## rhombohedral AuSiP in R3m, no. 160
HSE06 with spin-orbit coupling results
conduction-band-edge spin splitting calculated with HSE06: 91 meV

## Cs2PbO3 in Cmcm
HSE06 with spin-orbit coupling results
conduction-band-edge spin splitting calculated with HSE06: 0.000 meV
bandgap calculated using HSE06 with SOC: 2.93 eV
HSE06 spin-splitting energy ΔE at the VBM: 0.000 meV
HSE06 conduction-band-edge Rashba constant: 0.00 eV Å
Rashba parameter at the valence band maximum (HSE06): 0.00 eV Å
difference between the minimum direct gap and the fundamental gap (HSE06+SOC): 0.01 eV

## monoclinic BiAgP2S6 in C2, no. 5
HSE06 with spin-orbit coupling results
conduction-band-edge spin splitting calculated with HSE06: 545 meV
bandgap calculated using HSE06 with SOC: 2.06 eV
HSE06 spin-splitting energy ΔE at the VBM: 14 meV
difference between the minimum direct gap and the fundamental gap (HSE06+SOC): 0.15 eV
valley splitting at the valence band maximum (HSE06): 14 meV
experiment: BiAgP2S6 (P-1): band gap 1.7 eV (powder, 295 K, diffuse reflectance)

## corderoite (Hg3S2Cl2)
HSE06 with spin-orbit coupling results
conduction-band-edge spin splitting calculated with HSE06: 0.000 meV
bandgap calculated using HSE06 with SOC: 3.07 eV
HSE06 spin-splitting energy ΔE at the VBM: 12 meV
HSE06 conduction-band-edge Rashba constant: 0.04 eV Å
difference between the minimum direct gap and the fundamental gap (HSE06+SOC): 0.00 eV
valley splitting at the valence band maximum (HSE06): 0.000 meV
experiment: band gap 2.56 eV (indirect)

## orthorhombic AuAsTe in Pca2_1, no. 29
HSE06 with spin-orbit coupling results
conduction-band-edge spin splitting calculated with HSE06: 73 meV

## monoclinic La4BiO9S3H in Pc, no. 7
HSE06 with spin-orbit coupling results
conduction-band-edge spin splitting calculated with HSE06: 152 meV
HSE06 conduction-band-edge Rashba constant: 1.69 eV Å
HSE06 single-axis weight of the spin polarisation at the bottom of the conduction band: 96 %
overall proportion of CBM spin polarization along one axis from HSE06: 94 %

## rhombohedral PbTl2GeI6 in R3, no. 146
HSE06 with spin-orbit coupling results
conduction-band-edge spin splitting calculated with HSE06: 46 meV
HSE06 conduction-band-edge Rashba constant: 0.86 eV Å
HSE06 single-axis weight of the spin polarisation at the bottom of the conduction band: 50 %
overall proportion of CBM spin polarization along one axis from HSE06: 50 %
valley splitting at the valence band maximum (HSE06): 0.000 meV
difference between the minimum direct gap and the fundamental gap (HSE06+SOC): 0.00 eV

## Li2BaGeSe4 in I-42m
HSE06 with spin-orbit coupling results
conduction-band-edge spin splitting calculated with HSE06: 0.000 meV
bandgap calculated using HSE06 with SOC: 2.29 eV
HSE06 share of the spin texture along one axis near the VBM: 50 %
HSE06 spin-splitting energy ΔE at the VBM: 3 meV
HSE06 conduction-band-edge Rashba constant: 0.04 eV Å
Rashba parameter at the valence band maximum (HSE06): 0.13 eV Å
experiment: band gap 2.4 eV (tetragonal)